Simulation summary

[HSE06@PBE] YAuO2 (space group P63/mmc), -1.5% biaxial strain in the (0001) plane: calculated band gap = 3.50 eV
[r2SCAN+SOC] indium fluoride (InF3) (space group Pm-3m), lattice fixed to that of ScF3: shear modulus (Hill average) = 37.83 GPa, Young's modulus (Hill average) = 103.9 GPa, elastic constant C11 = 325.5 GPa, elastic constant C12 = 41.67 GPa, elastic constant C44 = 8.59 GPa, Poisson's ratio (Hill average) = 0.373
[WC] SnSe2, sheet, -1.2% uniaxial strain in its plane, at right angles to a shortest lattice vector: electron affinity = 5.29 eV
[PBE] Ge2 La1 Pd2 (space group I4/mmm), uniaxial strain ∥ [100]: +1%: density of states within about 0.2 eV of the Fermi level = 0.539 states/eV per atom, energy relative to the unstrained cell = 0.593 meV/atom, uniaxial stress, positive in tension = 1.046 GPa
[LDA] S4 Sn1 Tl4 (space group P-43m): formation energy = -0.41 eV/atom
[PBE] diamond-cubic Ge (space group Fd-3m): shear modulus (Hill average) = 44.04 GPa, Young's modulus (Hill average) = 106.2 GPa, elastic constant C11 = 104.4 GPa, elastic constant C12 = 37.87 GPa, elastic constant C44 = 53.13 GPa, Poisson's ratio (Hill average) = 0.205 [observed: shear modulus 54.5 GPa (isotropic aggregate from single-crystal elastic data), Young's modulus 132 GPa, C11 128.5 GPa, C12 48.26 GPa (diamond, single crystal, 298 K, adiabatic), C44 67 GPa (single crystal, 293 K, ultrasonic), Poisson's ratio 0.278 (cubic)]
[PBE] Al1 As1 In2 Sb2 (space group P3m1) (remark: without LO-TO splitting): highest zone-center phonon = 331 cm-1
[LDA] Al1 Ga1 N1 P1 (space group P3m1): elastic constant C44 = 52.09 GPa